First-principles data

## Pt4AuCu (P4/mmm), (101) surface, 10.7 Å film
DFT (LDA) results
E<sub>vac</sub> − E<sub>F</sub>: 5.59 eV

## Hf<sub>2</sub>Au<sub>3</sub>(110) (#139), 9.8 Å thick film
DFT-HSE06 results
D(E) averaged from about 0.2 eV below to about 0.2 eV above E<sub>F</sub>: 0.326 states/eV per atom

## MoNi2Si3 (R3m)
DFT-r2SCAN results
enthalpy of formation: -0.23 eV per atom

## Zn<sub>3</sub>GaAlN<sub>4</sub> (#9), neutral vacancy on the N sublattice (site 1 of 4), supercell size: 36 atoms
DFT-r2SCAN results
mean outward relaxation of the nearest neighbours around the defect: -0.108 angstrom
largest displacement of a host atom: 0.297 angstrom

## RbScSe<sub>2</sub>O<sub>6</sub> (#186), F atom occupying an O lattice site (4-fold site), substituted fraction x = 1/24
DD-r2SCANH results
calculated widest DOS gap near the Fermi level E<sub>F</sub>: 3.930 eV
calculated energy separation between the highest filled and lowest empty states: 3.930 eV
total spin magnetic moment of the cell: 1 μB
highest spin moment of any atom: 0.210 μB
expt.: undoped RbScSe2O6 (P63mc): optical gap 4.9 eV (298 K, UV-vis diffuse reflectance)

## TiNi3Al6 (Amm2)
MVS results
D(E) averaged from about 0.4 eV below to about 0.4 eV above E<sub>F</sub>: 0.441 states/eV per atom

## Hf2S2SeTe (Pm), sheet, 1 layer
r2SCAN+D3(BJ) results
cleaving energy: 0.31 J/m^2

## WTi<sub>2</sub>SiC<sub>4</sub> (#6)
DFT-r2SCAN results
enthalpy of formation: -0.08 eV per atom

## Nb11W5 (Pm-3m), neutral C interstitial, 32-atom cell
DFT-r2SCAN results
D(E) averaged from about 0.4 eV below to about 0.4 eV above E<sub>F</sub>: 0.855 states/eV per atom

## Pd<sub>3</sub>Se<sub>4</sub> (#166)
TM results
D(E) averaged from about 0.4 eV below to about 0.4 eV above E<sub>F</sub>: 0.393 states/eV per atom

## AsNbO<sub>4</sub> (#7), neutral vacancy on the O sublattice (site 1 of 4), supercell size: 24 atoms
MS-PBEl results
remark: doubtful
calculated widest DOS gap near the Fermi level E<sub>F</sub>: 1.274 eV

## Ba<sub>2</sub>MgF<sub>6</sub>(100) (#139), 8.0 Å thick film
optPBE-vdW results
remark: doubtful: it includes the strain energy of another functional's geometry
γ<sub>surf</sub>: 0.65 J/m^2

## Y3ScRh4Te4 (P-43m)
MACE-MPA-0+D3(BJ) (machine-learned potential) results
polycrystalline shear wave velocity: 2.404 km/s
θ<sub>D</sub> from elastic constants: 287.3 K

## TaMo<sub>5</sub>(10-10) (#164), 7.7 Å thick film
MACE-MPA-0 (machine-learned potential) results
γ<sub>surf</sub>: 3.12 J/m^2

## Pb<sub>7</sub>F<sub>12</sub>Br<sub>2</sub> (#174), Bi atom occupying a Pb lattice site (4-fold site), substituted fraction x = 1/14
DFT (LDA) results
remark: doubtful: the cell's symmetry or starting geometry may have kept it from a lower structure
ΔE<sub>sub</sub>: 2.15 eV

## CaZn2Bi2 (P-3m1), (10-11) surface, 10.4 Å film
vdW-DF3-opt2 results
calculated energy band gap: 0.17 eV

## NiCuZnAl (P4mm)
DFT (LDA) results
D(E) averaged from about 0.2 eV below to about 0.2 eV above E<sub>F</sub>: 0.337 states/eV per atom
⟨v<sub>F</sub>⟩: 8.146 10⁵ m/s

## La<sub>2</sub>Ir<sub>4</sub>RhGe<sub>3</sub> (#21), Ag atom occupying an Ir lattice site (site 1 of 3), substituted fraction x = 1/12
r2SCAN-L results
D(E) averaged from about 0.4 eV below to about 0.4 eV above E<sub>F</sub>: 0.637 states/eV per atom

## Ag<sub>3</sub>CuAl<sub>2</sub>(110) (#99), 4.3 Å thick film
DFT-r2SCAN results
E<sub>vac</sub> − E<sub>F</sub>: 4.25 eV

## SrPtO<sub>3</sub> (#148)
DFT-PBEsol results
calculated minimum direct band gap: 1.428 eV

## Hf<sub>3</sub>Au<sub>2</sub>CuAl<sub>3</sub> (#157), neutral vacancy on the Al sublattice, 27-atom cell, chemical potentials of the pure elements
r2SCAN+SOC results
remark: doubtful: it includes the strain energy of another functional's geometry
ΔE<sub>f</sub>: 2.44 eV

## Pt<sub>3</sub>TeSe<sub>5</sub> (#146), nanosheet, 2 layers thick
DFT (LDA) results
remark: doubtful
conduction band minimum below the vacuum level: 5.01 eV

## FeCo<sub>6</sub>Ga<sub>3</sub> (#11)
vdW-DF-cx results
magnetic moment: 0.94 μ_B/atom

## WSSe (#6), neutral vacancy on the S sublattice (site 2 of 4), 24-atom cell, chemical potentials of the pure elements
r2SCAN+D3(BJ) results
ΔE<sub>f</sub>: 3.60 eV

## Cd4ZnSTe4 (R3m)
PET-OMAD-S (machine-learned potential) results
remark: without LO-TO splitting
maximum zone-center phonon frequency (no LO-TO splitting): 269 cm-1

## BaSr3Cu2As2O2 (Pm)
r2SCAN+rVV10 results
effective mass of electrons: 0.88 mₑ

## GdAu<sub>2</sub>Si<sub>2</sub>(100) (#139), 4.2 Å thick film
PBEsol+SOC results
E<sub>vac</sub> − E<sub>F</sub>: 4.35 eV

## SrHgO2, (11-20) film, about 12 Å thick, with Mg for the outermost Hg
HSEsol results
calculated minimum direct band gap: 3.567 eV

## BaCoSO (#11), Na atom occupying a Ba lattice site, substituted fraction x = 1/8
DFT-PBEsol results
remark: doubtful
ΔE<sub>sub</sub>: 2.42 eV

## Li2TiN2 (P-3m1), (11-20) surface, 4.6 Å film
DFT-r2SCAN results
conduction band minimum below the vacuum level: 2.73 eV

## BaAl<sub>2</sub>S<sub>2</sub>Se<sub>2</sub> (#66), neutral vacancy on the Se sublattice, supercell size: 42 atoms
vdW-DF3-opt2 results
calculated widest DOS gap near the Fermi level E<sub>F</sub>: 2.152 eV
calculated energy separation between the highest filled and lowest empty states: 2.152 eV

## NbRu2Zn (Immm)
DFT-r2SCAN results
compression modulus: 235 GPa